crystal; space group; system; lab value; method; remark; result
rock-salt ZnO; -; Ca_Zn, 1 out of 27; undoped ZnO (wurtzite, P63mc): band gap 3.44 eV (direct, low temperature); r2SCAN+rVV10; -; "calculated largest gap near EF 1.667 eV; calculated gap between the highest occupied and lowest unoccupied levels 1.667 eV"
MnHfF6; Fm-3m; neutral Mn-on-Hf antisite, 32-atom cell; -; TASK; doubtful; calculated largest gap near EF 2.097 eV
thortveitite-type In2Ge2O7; C2/m; As substituting for In, 1 in 6; undoped In2Ge2O7 (C2/m): band gap 4.43 eV; HSE06; -; "calculated largest gap near EF 3.292 eV; calculated gap between the highest occupied and lowest unoccupied levels 3.292 eV"
Cu2CdSnS3Se; Cm; neutral V_Se, cell size N_atoms = 32; -; HSE06; -; "calculated largest gap near EF 1.206 eV; calculated gap between the highest occupied and lowest unoccupied levels 1.206 eV"
Ag2O3; Fdd2; In_Ag, 1 out of 12; -; r2SCAN; -; "calculated largest gap near EF 0.620 eV; calculated gap between the highest occupied and lowest unoccupied levels 0.620 eV"
Zn3Ta2O8; C2/c; -; band gap 4.5 eV (powder, UV-Vis diffuse reflectance); GW (G0W0 from r2SCAN); -; "calculated largest gap near EF 5.556 eV; calculated gap between the highest occupied and lowest unoccupied levels 5.556 eV"
AlNbO4; P2; -; -; optB86b-vdW; -; "calculated largest gap near EF 3.292 eV; calculated gap between the highest occupied and lowest unoccupied levels 3.292 eV"
Cs2RuCl2Br4; I4/mmm; neutral V_Cl, cell size N_atoms = 36; -; r2SCAN+rVV10; doubtful: the result may have an error that comes from the set-up or the analysis; calculated largest gap near EF 0.208 eV